DFT results

Crystal, Space group, System, Method, Remark, Depth of the conduction band minimum below the vacuum level in semilocal DFT [eV], Ionization potential (semilocal DFT) [eV], experiment
InLaO4Sr, No. 29, (100) slab, r²SCAN, about 1.4 eV more on a face of like energy, 0.82, 4.31, -
monoclinic LaO4Ta, No. 14, (100) slab, r2SCAN+rVV10, -, 2.34, 6.30, -
Sc6ReO12, R-3, (0001) surface, r2SCAN+rVV10, -, 4.11, 4.53, -
SbTe2Tl, No. 166, (0001) slab, r2SCAN+rVV10, about 0.7 eV more on a face of like energy, 3.49, 3.69, -
double perovskite MnNiO6Sc2, -, (111) slab, r2SCAN+U+rVV10, -, 4.58, 6.75, -
Rb2Se2SnTe, No. 12, (11-1) slab, r2SCAN+rVV10, about 0.6 eV more on a face of like energy, 2.98, 4.70, -
AgGaSSe, No. 9, (010) slab, r2SCAN+rVV10, -, 4.52, 5.79, -
Al2GeN4Zn, No. 121, (110) slab, r²SCAN, -, 3.01, 6.35, -
matlockite-type BiBrO, -, (001) slab, r2SCAN+rVV10, -, 4.72, 7.22, "BiBrO (P4/nmm): ionisation energy 5.94 eV (as-prepared powder, UPS)"
BaNiO6SrW, No. 216, (110) slab, r2SCAN+U+rVV10, about 1.0 eV less on a face of like energy, 2.87, 6.49, -
Br8Hg2K2Ni, No. 12, (11-1) slab, r2SCAN+rVV10, edges about 0.5 eV higher on a face of like energy, 4.50, 5.32, -
ZnTe, F-43m, (110) surface, r2SCAN+rVV10, -, 3.38, 5.32, ionisation energy 5.76 eV ((110) face); ZnTe (F-43m): electron affinity 3.5 eV (300 K)